compound, symmetry, system, method, remark, result, lab value
In2Ga2As3Sb, "Fmm2, no. 42", -, DFT-r2SCAN, -, lattice parameter a 8.454 Å; unit-cell edge length b 8.492 Å; lattice constant c 12.06 Å; D_calc 5.488 g cm⁻³; average nearest-neighbour interatomic distance 2.545 Å, -
Ba4Ta2O9, P63/m, -, DFT-r2SCAN, -, lattice parameter a 6.095 Å; lattice constant c 16.53 Å; D_calc 6.590 g cm⁻³; average nearest-neighbour interatomic distance 2.153 Å; shortest bond length from Ta to its first coordination sphere 1.892 Å; d_max from Ta to its first coordination shell 1.892 Å, "a = 6.189, c = 16.128 Å (diffraction)"
MgSnS2, "Pmmm, no. 47", -, DFT-r2SCAN, -, lattice parameter a 3.827 Å; unit-cell edge length b 5.614 Å; lattice constant c 11.89 Å; D_calc 4.039 g cm⁻³; average nearest-neighbour interatomic distance 2.680 Å, -
BaRhIrSn2, "I-4m2, no. 119", -, DFT-r2SCAN, -, lattice parameter a 4.486 Å; lattice constant c 12.03 Å; D_calc 9.192 g cm⁻³; average nearest-neighbour interatomic distance 2.808 Å; shortest bond length from Ir to its first coordination sphere 2.614 Å; d_max from Ir to its first coordination shell 2.614 Å, -
PuIn2, "Cmmm, no. 65", +1.5% (100) biaxial strain, DFT-PBEsol, not the ground state, lattice parameter a 5.014 Å; unit-cell edge length b 8.951 Å; lattice constant c 3.199 Å; D_calc 10.96 g cm⁻³; average nearest-neighbour interatomic distance 3.008 Å; shortest bond length from Pu to its first coordination sphere 3.199 Å, -
HfZrNi8As4, "Cmmm, no. 65", +2% (100) biaxial strain, DFT-r2SCAN, -, lattice parameter a 9.725 Å; unit-cell edge length b 10.13 Å; lattice constant c 3.797 Å; D_calc 9.222 g cm⁻³; average nearest-neighbour interatomic distance 2.409 Å; shortest bond length from Ni to its first coordination sphere 2.334 Å, -
Zn4SeSTe2, Aem2, -, DFT-PBEsol, -, lattice parameter a 8.190 Å; unit-cell edge length b 8.186 Å; lattice constant c 11.51 Å; D_calc 5.401 g cm⁻³; average nearest-neighbour interatomic distance 2.421 Å, -
Mg3Cd3S4Se2, "P3m1, no. 156", -3% (0001) biaxial strain, DFT-HSE06, -, lattice parameter a 4.033 Å; lattice constant c 20.76 Å; D_calc 3.953 g cm⁻³; average nearest-neighbour interatomic distance 2.495 Å; shortest bond length from Mg to its first coordination sphere 2.442 Å; d_max from Mg to its first coordination shell 2.565 Å, -
C14H16N2O6, "P-1, no. 2", 8 GPa, r²SCAN+D3(BJ), -, lattice parameter a 3.672 Å; unit-cell edge length b 8.130 Å; lattice constant c 8.728 Å; D_calc 1.997 g cm⁻³; average nearest-neighbour interatomic distance 1.166 Å; shortest bond length from H to its first coordination sphere 1.003 Å, -
ScZr2Cu3Al3, "Amm2, no. 38", -, DFT-r2SCAN, -, lattice parameter a 3.957 Å; unit-cell edge length b 11.34 Å; lattice constant c 6.622 Å; D_calc 5.578 g cm⁻³; average nearest-neighbour interatomic distance 2.599 Å, -
PdPtNi6, P-6m2, no spin, DFT-PBEsol, -, lattice parameter a 5.058 Å; lattice constant c 4.158 Å; D_calc 11.78 g cm⁻³; average nearest-neighbour interatomic distance 2.486 Å, -
C6H6N4O2, "P-1, no. 2", -1% (100) biaxial strain, r²SCAN+D3(BJ), -, lattice parameter a 5.032 Å; unit-cell edge length b 6.955 Å; lattice constant c 9.821 Å; D_calc 1.728 g cm⁻³; average nearest-neighbour interatomic distance 1.151 Å; shortest bond length from N to its first coordination sphere 1.013 Å, "C6H6N4O2 (P-1): a = 5.025, b = 7.098, c = 10.12 Å (single crystal, 153 K, single-crystal diffraction, on the paper's own axes)"
Ti2CuAl2, "I4mm, no. 107", -2% (001) biaxial strain, DFT-r2SCAN, -, lattice parameter a 2.791 Å; lattice constant c 18.93 Å; D_calc 4.805 g cm⁻³; average nearest-neighbour interatomic distance 2.669 Å; shortest bond length from Al to its first coordination sphere 2.528 Å; d_max from Al to its first coordination shell 2.842 Å, -
AlAsSiS, "P3m1, no. 156", +0.5% (0001) biaxial strain, HSE06+D3, -, lattice parameter a 3.646 Å; lattice constant c 7.991 Å; D_calc 2.925 g cm⁻³; average nearest-neighbour interatomic distance 2.344 Å; shortest bond length from Al to its first coordination sphere 2.317 Å; d_max from Al to its first coordination shell 2.425 Å, -
PbSi7C3Ge5, R3m, at 4 GPa, DFT-r2SCAN, -, lattice parameter a 3.651 Å; lattice constant c 72.34 Å; D_calc 4.790 g cm⁻³; average nearest-neighbour interatomic distance 2.121 Å; shortest bond length from Si to its first coordination sphere 1.853 Å; d_max from Si to its first coordination shell 2.346 Å, -
Na8Mo2N4SO3, "P1, no. 1", 5 GPa, DFT-r2SCAN, -, lattice parameter a 5.978 Å; unit-cell edge length b 5.954 Å; lattice constant c 8.401 Å; D_calc 3.230 g cm⁻³; average nearest-neighbour interatomic distance 2.043 Å; shortest bond length from O to its first coordination sphere 1.854 Å, -
Pb2SnS3, "Pmmn, no. 59", +1% (001) biaxial strain, DFT-HSE06, -, lattice parameter a 4.224 Å; unit-cell edge length b 12.66 Å; lattice constant c 6.122 Å; D_calc 6.385 g cm⁻³; average nearest-neighbour interatomic distance 2.702 Å; shortest bond length from Pb to its first coordination sphere 2.767 Å, -
CF3I, "Cmce, no. 64", 1.5 GPa, r²SCAN+D3(BJ), -, lattice parameter a 6.695 Å; unit-cell edge length b 5.583 Å; lattice constant c 19.14 Å; D_calc 3.638 g cm⁻³; average nearest-neighbour interatomic distance 1.495 Å; shortest bond length from C to its first coordination sphere 1.327 Å, "CF3I (Cmce): a = 7.535, b = 5.849, c = 19.323 Å (130 K, high-resolution neutron powder diffraction, on the paper's own axes)"
C12H16Cl2AuN4O2, "P-1, no. 2", 8 GPa, r²SCAN+D3(BJ), -, lattice parameter a 3.291 Å; unit-cell edge length b 7.386 Å; lattice constant c 11.97 Å; D_calc 2.993 g cm⁻³; average nearest-neighbour interatomic distance 1.230 Å; shortest bond length from Cl to its first coordination sphere 2.419 Å, -
CdGeTeO6, P-31m, -1.5% biaxial strain in the (0001) plane, r²SCAN+D3(BJ), -, lattice parameter a 5.085 Å; lattice constant c 9.783 Å; D_calc 6.195 g cm⁻³; average nearest-neighbour interatomic distance 1.940 Å; shortest bond length from Ge to its first coordination sphere 1.897 Å; d_max from Ge to its first coordination shell 1.897 Å, -
Ga6PAs5, "R3, no. 146", -, DFT-HSE06, -, lattice parameter a 6.884 Å; lattice constant c 19.65 Å; D_calc 5.089 g cm⁻³; average nearest-neighbour interatomic distance 2.419 Å, -
PdTl2F5, "P4/mmm, no. 123", -, DFT-r2SCAN, -, lattice parameter a 5.979 Å; lattice constant c 4.230 Å; D_calc 6.700 g cm⁻³; average nearest-neighbour interatomic distance 2.239 Å, -
VSi, P213, -, DFT-r2SCAN, -, lattice parameter a 4.711 Å; D_calc 5.020 g cm⁻³; average nearest-neighbour interatomic distance 2.376 Å, -
Mn6ZnSnN2, "P4/mmm, no. 123", -, DFT-r2SCAN, -, lattice parameter a 4.023 Å; lattice constant c 8.078 Å; D_calc 6.881 g cm⁻³; average nearest-neighbour interatomic distance 2.168 Å; shortest bond length from N to its first coordination sphere 1.986 Å; d_max from N to its first coordination shell 2.053 Å, -